Computed values

Compound; Symmetry; measured; Functional; Result
Zr2BN; Cmcm, No. 63; -; r²SCAN, harmonic; "lowest Γ-point optical phonon frequency (r2SCAN, negative if imaginary) 128 cm⁻¹; highest zone-centre mode frequency from r²SCAN, neglecting LO–TO splitting 728 cm⁻¹; DFT (r2SCAN) frequency of the lowest-lying period-doubling lattice mode (imaginary taken as negative) 71 cm⁻¹; r²SCAN minimum phonon frequency (negative if imaginary, otherwise set to 0) 0 cm⁻¹; max. phonon freq. (r2SCAN) 751 cm⁻¹; avg. phonon freq. (DFT, r2SCAN) 356 cm⁻¹"
Sr2SiS4; P21/m, No. 11; -; r²SCAN+rVV10, harmonic; "lowest Γ-point optical phonon frequency (r2SCAN, negative if imaginary) -15 cm⁻¹; highest zone-centre mode frequency from r²SCAN, neglecting LO–TO splitting 547 cm⁻¹; DFT (r2SCAN) frequency of the lowest-lying period-doubling lattice mode (imaginary taken as negative) 18 cm⁻¹; r²SCAN minimum phonon frequency (negative if imaginary, otherwise set to 0) -15 cm⁻¹; max. phonon freq. (r2SCAN) 575 cm⁻¹"
indium chromium telluride (In2CrTe4); P-3m1, No. 164; -; r²SCAN+rVV10, harmonic; "lowest Γ-point optical phonon frequency (r2SCAN, negative if imaginary) 20 cm⁻¹; highest zone-centre mode frequency from r²SCAN, neglecting LO–TO splitting 194 cm⁻¹; DFT (r2SCAN) frequency of the lowest-lying period-doubling lattice mode (imaginary taken as negative) 11 cm⁻¹; r²SCAN minimum phonon frequency (negative if imaginary, otherwise set to 0) 0 cm⁻¹; max. phonon freq. (r2SCAN) 194 cm⁻¹; avg. phonon freq. (DFT, r2SCAN) 109 cm⁻¹"
ruthenium germanide (Ru3Ge); P4/mmm, No. 123; -; r²SCAN, harmonic; "lowest Γ-point optical phonon frequency (r2SCAN, negative if imaginary) 142 cm⁻¹; highest zone-centre mode frequency from r²SCAN, neglecting LO–TO splitting 252 cm⁻¹; DFT (r2SCAN) frequency of the lowest-lying period-doubling lattice mode (imaginary taken as negative) -32 cm⁻¹; r²SCAN minimum phonon frequency (negative if imaginary, otherwise set to 0) -32 cm⁻¹; max. phonon freq. (r2SCAN) 287 cm⁻¹"
ordered Ga0.875Al0.125Bi; F-43m, No. 216; -; r²SCAN+rVV10, harmonic; "lowest Γ-point optical phonon frequency (r2SCAN, negative if imaginary) 29 cm⁻¹; highest zone-centre mode frequency from r²SCAN, neglecting LO–TO splitting 286 cm⁻¹; DFT (r2SCAN) frequency of the lowest-lying period-doubling lattice mode (imaginary taken as negative) 27 cm⁻¹; r²SCAN minimum phonon frequency (negative if imaginary, otherwise set to 0) 0 cm⁻¹; max. phonon freq. (r2SCAN) 287 cm⁻¹; avg. phonon freq. (DFT, r2SCAN) 125 cm⁻¹"
Ni-Pd compound Ni13Pd2; P-1, No. 2; -; r²SCAN, harmonic; "lowest Γ-point optical phonon frequency (r2SCAN, negative if imaginary) 38 cm⁻¹; highest zone-centre mode frequency from r²SCAN, neglecting LO–TO splitting 304 cm⁻¹; DFT (r2SCAN) frequency of the lowest-lying period-doubling lattice mode (imaginary taken as negative) 47 cm⁻¹; r²SCAN minimum phonon frequency (negative if imaginary, otherwise set to 0) 0 cm⁻¹; max. phonon freq. (r2SCAN) 316 cm⁻¹; avg. phonon freq. (DFT, r2SCAN) 183 cm⁻¹"
Tb-Rh-Sn compound TbRhSn; P-62m, No. 189; -; r²SCAN, harmonic; "lowest Γ-point optical phonon frequency (r2SCAN, negative if imaginary) 81 cm⁻¹; highest zone-centre mode frequency from r²SCAN, neglecting LO–TO splitting 186 cm⁻¹; DFT (r2SCAN) frequency of the lowest-lying period-doubling lattice mode (imaginary taken as negative) 47 cm⁻¹; r²SCAN minimum phonon frequency (negative if imaginary, otherwise set to 0) 0 cm⁻¹; max. phonon freq. (r2SCAN) 199 cm⁻¹; avg. phonon freq. (DFT, r2SCAN) 115 cm⁻¹"
ordered Ba0.875Ca0.125WO4; I-4, No. 82; -; r²SCAN, harmonic; "lowest Γ-point optical phonon frequency (r2SCAN, negative if imaginary) 38 cm⁻¹; highest zone-centre mode frequency from r²SCAN, neglecting LO–TO splitting 943 cm⁻¹; DFT (r2SCAN) frequency of the lowest-lying period-doubling lattice mode (imaginary taken as negative) 23 cm⁻¹; r²SCAN minimum phonon frequency (negative if imaginary, otherwise set to 0) 0 cm⁻¹; max. phonon freq. (r2SCAN) 943 cm⁻¹; avg. phonon freq. (DFT, r2SCAN) 343 cm⁻¹"
barium tin sulfide (BaSnS3); Pnma, No. 62; -; r²SCAN+rVV10, harmonic; "lowest Γ-point optical phonon frequency (r2SCAN, negative if imaginary) 49 cm⁻¹; highest zone-centre mode frequency from r²SCAN, neglecting LO–TO splitting 333 cm⁻¹; DFT (r2SCAN) frequency of the lowest-lying period-doubling lattice mode (imaginary taken as negative) 27 cm⁻¹; r²SCAN minimum phonon frequency (negative if imaginary, otherwise set to 0) 0 cm⁻¹; max. phonon freq. (r2SCAN) 340 cm⁻¹; avg. phonon freq. (DFT, r2SCAN) 180 cm⁻¹"
Mg31CrO32; P4/mmm; -; harmonic phonons (r²SCAN, with PBEsol+U's Born charges); "lowest Γ-point optical phonon frequency (r2SCAN, negative if imaginary) 162 cm⁻¹; highest zone-centre mode frequency from r²SCAN, neglecting LO–TO splitting 634 cm⁻¹; DFT (r2SCAN) frequency of the lowest-lying period-doubling lattice mode (imaginary taken as negative) -17 cm⁻¹; max. phonon freq. (r2SCAN) 702 cm⁻¹"
yttrium manganese oxide (Y2Mn2O7); Fd-3m, No. 227; highest zone-centre phonon = 591 cm⁻¹ (powder, Raman); harmonic phonons (r²SCAN, with PBEsol+U's Born charges); "lowest Γ-point optical phonon frequency (r2SCAN, negative if imaginary) 70 cm⁻¹; highest zone-centre mode frequency from r²SCAN, neglecting LO–TO splitting 712 cm⁻¹; DFT (r2SCAN) frequency of the lowest-lying period-doubling lattice mode (imaginary taken as negative) 72 cm⁻¹; r²SCAN minimum phonon frequency (negative if imaginary, otherwise set to 0) 0 cm⁻¹; max. phonon freq. (r2SCAN) 741 cm⁻¹; avg. phonon freq. (DFT, r2SCAN) 381 cm⁻¹"
HgTl2SiSe4; I-42m, No. 121; -; r²SCAN, harmonic; "lowest Γ-point optical phonon frequency (r2SCAN, negative if imaginary) 21 cm⁻¹; highest zone-centre mode frequency from r²SCAN, neglecting LO–TO splitting 395 cm⁻¹; DFT (r2SCAN) frequency of the lowest-lying period-doubling lattice mode (imaginary taken as negative) -12 cm⁻¹; r²SCAN minimum phonon frequency (negative if imaginary, otherwise set to 0) -12 cm⁻¹; max. phonon freq. (r2SCAN) 416 cm⁻¹"
strontium hafnium phosphide (SrHfP2); R-3m, No. 166; -; r²SCAN, harmonic; "lowest Γ-point optical phonon frequency (r2SCAN, negative if imaginary) 100 cm⁻¹; highest zone-centre mode frequency from r²SCAN, neglecting LO–TO splitting 331 cm⁻¹; DFT (r2SCAN) frequency of the lowest-lying period-doubling lattice mode (imaginary taken as negative) 57 cm⁻¹; r²SCAN minimum phonon frequency (negative if imaginary, otherwise set to 0) 0 cm⁻¹; max. phonon freq. (r2SCAN) 334 cm⁻¹; avg. phonon freq. (DFT, r2SCAN) 188 cm⁻¹"
Pd-Hg compound PdHg; P213, No. 198; -; r²SCAN, harmonic; "lowest Γ-point optical phonon frequency (r2SCAN, negative if imaginary) 36 cm⁻¹; highest zone-centre mode frequency from r²SCAN, neglecting LO–TO splitting 155 cm⁻¹; DFT (r2SCAN) frequency of the lowest-lying period-doubling lattice mode (imaginary taken as negative) 19 cm⁻¹; r²SCAN minimum phonon frequency (negative if imaginary, otherwise set to 0) 0 cm⁻¹; max. phonon freq. (r2SCAN) 158 cm⁻¹; avg. phonon freq. (DFT, r2SCAN) 93 cm⁻¹"
Ti4TaC5; I4/m; -; r²SCAN, harmonic; "lowest Γ-point optical phonon frequency (r2SCAN, negative if imaginary) 209 cm⁻¹; highest zone-centre mode frequency from r²SCAN, neglecting LO–TO splitting 706 cm⁻¹; DFT (r2SCAN) frequency of the lowest-lying period-doubling lattice mode (imaginary taken as negative) 122 cm⁻¹; r²SCAN minimum phonon frequency (negative if imaginary, otherwise set to 0) 0 cm⁻¹; max. phonon freq. (r2SCAN) 786 cm⁻¹; avg. phonon freq. (DFT, r2SCAN) 435 cm⁻¹"
RbNaHg4; P6/mmm; -; r²SCAN+rVV10, harmonic; "lowest Γ-point optical phonon frequency (r2SCAN, negative if imaginary) 27 cm⁻¹; highest zone-centre mode frequency from r²SCAN, neglecting LO–TO splitting 132 cm⁻¹; DFT (r2SCAN) frequency of the lowest-lying period-doubling lattice mode (imaginary taken as negative) 10 cm⁻¹; r²SCAN minimum phonon frequency (negative if imaginary, otherwise set to 0) 0 cm⁻¹; max. phonon freq. (r2SCAN) 138 cm⁻¹; avg. phonon freq. (DFT, r2SCAN) 68 cm⁻¹"
lanthanum gallium nitride (La3GaN); Pm-3m, No. 221; -; r²SCAN, harmonic; "lowest Γ-point optical phonon frequency (r2SCAN, negative if imaginary) 69 cm⁻¹; highest zone-centre mode frequency from r²SCAN, neglecting LO–TO splitting 314 cm⁻¹; DFT (r2SCAN) frequency of the lowest-lying period-doubling lattice mode (imaginary taken as negative) -18 cm⁻¹; r²SCAN minimum phonon frequency (negative if imaginary, otherwise set to 0) -18 cm⁻¹; max. phonon freq. (r2SCAN) 380 cm⁻¹"
zinc scandium nitride (ZnSc4N3); P63/mmc, No. 194; -; r²SCAN, harmonic; "lowest Γ-point optical phonon frequency (r2SCAN, negative if imaginary) 34 cm⁻¹; highest zone-centre mode frequency from r²SCAN, neglecting LO–TO splitting 599 cm⁻¹; DFT (r2SCAN) frequency of the lowest-lying period-doubling lattice mode (imaginary taken as negative) 22 cm⁻¹; r²SCAN minimum phonon frequency (negative if imaginary, otherwise set to 0) 0 cm⁻¹; max. phonon freq. (r2SCAN) 606 cm⁻¹; avg. phonon freq. (DFT, r2SCAN) 321 cm⁻¹"
Si53C; F-43m, No. 216; -; r²SCAN, harmonic; "lowest Γ-point optical phonon frequency (r2SCAN, negative if imaginary) 110 cm⁻¹; highest zone-centre mode frequency from r²SCAN, neglecting LO–TO splitting 577 cm⁻¹; r²SCAN minimum phonon frequency (negative if imaginary, otherwise set to 0) 0 cm⁻¹; max. phonon freq. (r2SCAN) 579 cm⁻¹; avg. phonon freq. (DFT, r2SCAN) 342 cm⁻¹; r2SCAN ratio of the top to the bottom of the first phonon gap (1 if gapless) 1.1"
CaF2-type NiSi2; -; -; r²SCAN, harmonic; "lowest Γ-point optical phonon frequency (r2SCAN, negative if imaginary) 319 cm⁻¹; highest zone-centre mode frequency from r²SCAN, neglecting LO–TO splitting 338 cm⁻¹; DFT (r2SCAN) frequency of the lowest-lying period-doubling lattice mode (imaginary taken as negative) 108 cm⁻¹; r²SCAN minimum phonon frequency (negative if imaginary, otherwise set to 0) 0 cm⁻¹; max. phonon freq. (r2SCAN) 423 cm⁻¹; avg. phonon freq. (DFT, r2SCAN) 283 cm⁻¹"
scandium nickel boride (ScNiB2); Pnma, No. 62; -; r²SCAN, harmonic; "lowest Γ-point optical phonon frequency (r2SCAN, negative if imaginary) 121 cm⁻¹; highest zone-centre mode frequency from r²SCAN, neglecting LO–TO splitting 925 cm⁻¹; DFT (r2SCAN) frequency of the lowest-lying period-doubling lattice mode (imaginary taken as negative) 98 cm⁻¹; r²SCAN minimum phonon frequency (negative if imaginary, otherwise set to 0) 0 cm⁻¹; max. phonon freq. (r2SCAN) 926 cm⁻¹; avg. phonon freq. (DFT, r2SCAN) 405 cm⁻¹"
ThAl12; I4/mmm; -; r²SCAN, harmonic; "lowest Γ-point optical phonon frequency (r2SCAN, negative if imaginary) 91 cm⁻¹; highest zone-centre mode frequency from r²SCAN, neglecting LO–TO splitting 429 cm⁻¹; DFT (r2SCAN) frequency of the lowest-lying period-doubling lattice mode (imaginary taken as negative) 55 cm⁻¹; r²SCAN minimum phonon frequency (negative if imaginary, otherwise set to 0) 0 cm⁻¹; max. phonon freq. (r2SCAN) 453 cm⁻¹; avg. phonon freq. (DFT, r2SCAN) 218 cm⁻¹"
Sb4AsO16P3; Cm, No. 8; -; r²SCAN+rVV10, harmonic; "lowest Γ-point optical phonon frequency (r2SCAN, negative if imaginary) 52 cm⁻¹; highest zone-centre mode frequency from r²SCAN, neglecting LO–TO splitting 1098 cm⁻¹; DFT (r2SCAN) frequency of the lowest-lying period-doubling lattice mode (imaginary taken as negative) -47 cm⁻¹; r²SCAN minimum phonon frequency (negative if imaginary, otherwise set to 0) -47 cm⁻¹; max. phonon freq. (r2SCAN) 1162 cm⁻¹"
magnesium mercury selenide (Mg26HgSe27); Fm-3m, No. 225; -; r²SCAN, harmonic; "lowest Γ-point optical phonon frequency (r2SCAN, negative if imaginary) 52 cm⁻¹; highest zone-centre mode frequency from r²SCAN, neglecting LO–TO splitting 331 cm⁻¹; r²SCAN minimum phonon frequency (negative if imaginary, otherwise set to 0) 0 cm⁻¹; max. phonon freq. (r2SCAN) 334 cm⁻¹; avg. phonon freq. (DFT, r2SCAN) 162 cm⁻¹; r2SCAN ratio of the top to the bottom of the first phonon gap (1 if gapless) 1"